{"compound": "Sr3CaPt2", "space_group": "C2/m", "method": "r2SCAN", "magnetic moment [Bohr magnetons per atom]": 0.00}
{"compound": "WRe2Fe2CoP3", "space_group": "Pnma", "method": "r2SCAN", "magnetic moment [Bohr magnetons per atom]": 0.00}
{"compound": "Cd9Te7Se2", "space_group": "P-4m2", "method": "r2SCAN+rVV10", "magnetic moment [Bohr magnetons per atom]": 0.00}
{"compound": "PbLu6Bi9Te24", "space_group": "R3m", "method": "r2SCAN+rVV10", "magnetic moment [Bohr magnetons per atom]": 0.00}
{"compound": "Mg2RhSnSbO8", "space_group": "C2", "method": "HSE06", "magnetic moment [Bohr magnetons per atom]": 0.00}
{"compound": "Bi3Ge3O11", "space_group": "Pn-3", "method": "r2SCAN", "remark": "the magnetic order is undecided", "magnetic moment [Bohr magnetons per atom]": 0.03}
{"compound": "Cr4C3", "space_group": "Pm-3m", "method": "r2SCAN", "magnetic moment [Bohr magnetons per atom]": 0.00}
{"compound": "Cs2Sc6Se6S3", "space_group": "P-31m", "method": "r2SCAN+rVV10", "magnetic moment [Bohr magnetons per atom]": 0.00}
{"compound": "BeRe3N6", "space_group": "Cmc21", "method": "r2SCAN", "magnetic moment [Bohr magnetons per atom]": 0.00}
{"compound": "Sr6PtTi5O18", "space_group": "C2/m", "method": "r2SCAN", "magnetic moment [Bohr magnetons per atom]": 0.00}
{"compound": "Zr2Hg4In2N", "space_group": "P-3m1", "method": "r2SCAN+rVV10", "magnetic moment [Bohr magnetons per atom]": 0.00}
{"compound": "In5Bi3O", "space_group": "I4/mcm", "method": "r2SCAN+rVV10", "magnetic moment [Bohr magnetons per atom]": 0.00}
{"compound": "Ac2Th2O7", "space_group": "Fd-3m", "method": "r2SCAN+rVV10", "magnetic moment [Bohr magnetons per atom]": 0.00}
{"compound": "In6Zr9N13", "space_group": "R3m", "method": "r2SCAN", "magnetic moment [Bohr magnetons per atom]": 0.00}
{"compound": "MnCoB2", "space_group": "Amm2", "method": "r2SCAN", "magnetic moment [Bohr magnetons per atom]": 0.88, "lab value": "Co0.5Mn0.5B (alloy, Pnma): saturation moment per atom = 0.4245 μB (VSM)"}
{"compound": "Lu8Sc7In4HfN20", "space_group": "R3m", "method": "r2SCAN", "magnetic moment [Bohr magnetons per atom]": 0.00}